Calculated properties

GeSiO4 [P21], +3% biaxial strain in the (001) plane, other dimensions held by DFT (LDA) → mean nearest-neighbour (NN) spacing 1.657 Å, minimum distance from O to its nearest neighbors 1.611 Å, maximum first-shell O–neighbour separation r_max 1.744 Å
Zn2SeTe [R3m, #160] by CHGNet 0.3.0 (machine-learned potential) → min. optical phonon freq. at Γ (imag. as negative) 37.06 cm⁻¹
MgCoO2 [P4/mmm, #123] by DFT (LDA) (remark: doubtful: it includes the strain energy of another functional's geometry) → formation enthalpy -1.81 eV per atom
Cu2Te [Fm-3m, #225] by PBE+D4 → calculated VBM–CBM gap 0.00 eV; vs experimental value: Cu2Te (phase not stated): optical gap 1.08 eV
MgNi2O3 [P-3m1, #164] by DFT-PBEsol → bulk modulus 197 GPa
rock-salt HfN, -3% strain applied along the [001] axis by DFT-PBE → density of electronic states g(E) within roughly 0.2 eV on either side of the Fermi level 0.295 states/eV per atom, average v_F 10.91 10⁵ m/s, uniaxial stress σ (positive in tension) -18.77 GPa
rutile SnO2 [P42/mnm, #136], +3% uniaxial deformation along [001], cell otherwise fixed by DFT-PBE → min. optical phonon freq. at Γ (imag. as negative) 122.2 cm⁻¹
NaCaLaBr6 [P312, #149] by AM05 → bulk modulus 24 GPa
2H-ZnSe by DFT-PBEsol → min. optical phonon freq. at Γ (imag. as negative) 53.10 cm⁻¹
ZrSnS3Se [P3m1, #156], +1.5% strain applied along the [1-100] axis by PBE+D3(BJ) → unit-cell parameter a 3.718 Å, lattice parameter c 11.59 Å, density 4.652 g/cm^3, mean nearest-neighbour (NN) spacing 2.591 Å, minimum distance from S to its nearest neighbors 2.551 Å, maximum first-shell S–neighbour separation r_max 2.607 Å
MgGeO3 [C2/m, #12], (001) plane strained biaxially by -1% by DFT-PBEsol → CBM effective mass 0.34 mₑ
rock-salt InN [Fm-3m] by DFT-PBEsol (remark: without LO-TO splitting) → highest-frequency Γ mode without LO–TO splitting 277 cm⁻¹; vs experimental value: InN (F-43m): highest zone-centre phonon 457 cm⁻¹ (film, Raman scattering)
Mg2Zn [I4/mmm, #139] by DFT-PBE → volume per atom 19.6 Å³/atom
YSc2InN4 [P2/m], +1.2% biaxial strain in the (001) plane by DFT-r2SCAN → CBM effective mass 0.34 mₑ
TiNbSiGe [Pmm2] by DFT-PBE → volume per atom 16.1 Å³/atom
HfSSe [P3m1, #156], (0001) plane strained biaxially by -1% by HSE06@PBE → calculated VBM–CBM gap 1.17 eV
ZrTa3Nb4N8 [P3m1, #156], 6 GPa by DFT-PBE → density of electronic states g(E) within roughly 0.4 eV on either side of the Fermi level 0.232 states/eV per atom
TiAl [P4/nmm, #129], -1% strain applied along the [100] axis by DFT-PBEsol → density of electronic states g(E) within roughly 0.2 eV on either side of the Fermi level 0.915 states/eV per atom, average v_F 2.682 10⁵ m/s, strain-induced change in total energy 0.976 meV atom⁻¹, uniaxial stress σ (positive in tension) -1.760 GPa
Cu6PtGa [P4/mmm, #123], (110) plane strained biaxially by -3% by DFT-PBE → volume per atom 12.6 Å³/atom
AuInSe2 [P3m1, #156] by PW91 → volume per atom 29.6 Å³/atom
SnPtS2Se2, two-dimensional (2D) nanosheet, uniaxial strain ε_yy = +0.5%, y in-plane and ⊥ shortest lattice vector by PBE0@PBE → calculated minimum vertical band gap 2.686 eV
VMo3P4 [Pmm2, #25] by PET-OMat-S (machine-learned potential) → formation enthalpy -0.71 eV per atom
In2Al4N5Sb [P3m1, #156], (0001) plane strained biaxially by -2% by rev-vdW-DF2 → density of electronic states g(E) within roughly 0.4 eV on either side of the Fermi level 0.110 states/eV per atom, strain-induced change in total energy 11.89 meV atom⁻¹, mean in-plane stress σ_∥ (positive = tensile) -6.690 GPa
TiZn [R-3m, #166] by DFT-PBE → formation enthalpy -0.04 eV per atom